Computed values

rhombohedral Al$_{7}$Ni$_{4}$Se$_{2}$ (R$\bar{3}$m) | r2SCAN meta-GGA | E$_{f}$: -0.59 eV per atom
(2 1 2) orthorhombic BiMg$_{2}$O$_{6}$V surface (Pnma) | r2SCAN meta-GGA | surface energy σ: 0.85 J/m²
monoclinic La$_{5}$MoN$_{18}$Ni$_{6}$ (Cm) | r2SCAN meta-GGA | V/N: 15.8 Å³/atom
tetragonal BaTe$_{4}$Y$_{2}$ (I$\bar{4}$2d) | r2SCAN+rVV10 | V/N: 35.6 Å³/atom; vs measured: BaTe4Y2 (Pnma): volume 34.95 Å³/atom (diffraction)
tetragonal PbS$_{2}$ (I4/mcm) | HSE06 hybrid DFT | calculated electronic band gap: 0.56 eV
triclinic CuNa$_{3}$Nb$_{2}$O$_{12}$Sb$_{2}$ (P$\bar{1}$) | r2SCAN meta-GGA | V/N: 13.2 Å³/atom
tetragonal ordered In$_{0.5}$Al$_{0.5}$Bi (I$\bar{4}$2d) | r2SCAN+rVV10 | E$_{f}$: -0.01 eV per atom
Ga2ZrO5 (Cmcm) | r2SCAN meta-GGA | net spin moment: 0.00 μB per atom
orthorhombic Bi$_{2}$O$_{5}$Sr$_{2}$ (Pnma) | G0W0 from r2SCAN | calculated E$_{g}$,dir − E$_{g}$ (G0W0, no excitonic effects): 0.05 eV
tetragonal CoGeMg (P4/nmm) | r2SCAN meta-GGA | bulk modulus B$_{0}$: 89 GPa
Rb2CaCdF6 (I4/m) | r2SCAN meta-GGA | net spin moment: 0.00 μB per atom
(2 0 1) orthorhombic Ni$_{3}$Sn surface (Pmmn), nonmagnetic calculation | r2SCAN meta-GGA | surface energy σ: 1.64 J/m²
rhombohedral AlCrO$_{3}$ (R3c) | r2SCAN, without spin-orbit coupling, averaged at 300 K, over all directions | average effective mass of holes: 5.02 m_0
titanite-type MnO$_{5}$Si$_{2}$ | r2SCAN+U | net spin moment: 0.00 μB per atom
monoclinic C$_{18}$InSi$_{17}$Ta$_{36}$ (Cm) | r2SCAN meta-GGA | net spin moment: 0.00 μB per atom
scheelite-type O$_{4}$ScV | r2SCAN+U | theoretical density: 4.25 g cm⁻³ | formation energy ΔE$_{cp}$ relative to the most competing phases: 22 meV/atom; vs measured: O4ScV (I41/amd): density 3600 kg/m³